ZrNi2Al3 (space group P6/mmm, No. 191); DFT (r2SCAN); atomic volume: 14.6 Å³ per atom
YRh6In5 (space group Cmmm, No. 65); DFT (r2SCAN); atomic volume: 16.9 Å³ per atom
KCaBeBr5 (space group C2/c, No. 15); r²SCAN+rVV10; atomic volume: 31.1 Å³ per atom
LaEuRu4Si4 (space group P4/mmm, No. 123); DFT (r2SCAN); atomic volume: 17.7 Å³ per atom
CaAu4In (space group Cmmm, No. 65); DFT (r2SCAN); atomic volume: 19.9 Å³ per atom
Hf2Cr3Co (space group C2/m, No. 12); DFT (r2SCAN); atomic volume: 15.2 Å³ per atom
CrFe2As6 (space group P2/m, No. 10); DFT (r2SCAN); atomic volume: 16.0 Å³ per atom
Cs5ScO4 (space group Pmmn); r²SCAN+rVV10; atomic volume: 26.6 Å³ per atom
LiBaLaCl6 (space group P-31c, No. 163); r²SCAN+rVV10; atomic volume: 30.2 Å³ per atom
Cs2Li2PuO4 (space group C2/m); r²SCAN+U; atomic volume: 16.6 Å³ per atom
LiFe4CrO8 (space group C2/m, No. 12); r²SCAN+U; atomic volume: 10.3 Å³ per atom
YbSi2 (space group I41/amd); DFT (r2SCAN); atomic volume: 18.8 Å³ per atom
VCrMnSi (space group F-43m); DFT (r2SCAN); atomic volume: 11.8 Å³ per atom
LiCuP3O9 (space group P212121, No. 19); r²SCAN+U; atomic volume: 11.0 Å³ per atom [measured: volume = 10.97 Å³/atom (diffraction)]
Sc6Co16Si7 (space group Fm-3m); DFT (r2SCAN); atomic volume: 12.7 Å³ per atom
LiTh2Si2 (space group P4/mbm, No. 127); DFT (r2SCAN); atomic volume: 23.4 Å³ per atom
Cs3HS2O8 (space group C2/m, No. 12); DFT (r2SCAN); atomic volume: 18.1 Å³ per atom
CaNiGa4 (space group Cmcm, No. 63); DFT (r2SCAN); atomic volume: 17.1 Å³ per atom
Ba3MnPu2O9 (space group P-3m1, No. 164); r²SCAN+U; atomic volume: 15.5 Å³ per atom
Ba2Au3In4Bi (space group P-4m2, No. 115); DFT (r2SCAN); atomic volume: 27.8 Å³ per atom
HoB2C2 (space group P4/mbm); DFT (r2SCAN); atomic volume: 10.0 Å³ per atom [measured: volume = 10.09 Å³/atom (diffraction)]
Ti2CoNi (space group Amm2, No. 38); DFT (r2SCAN); atomic volume: 13.3 Å³ per atom
MnNbVO6 (space group Cm); r²SCAN+U; atomic volume: 12.0 Å³ per atom
Ag2RuF6 (space group P4/mnc, No. 128); DFT (r2SCAN); atomic volume: 14.7 Å³ per atom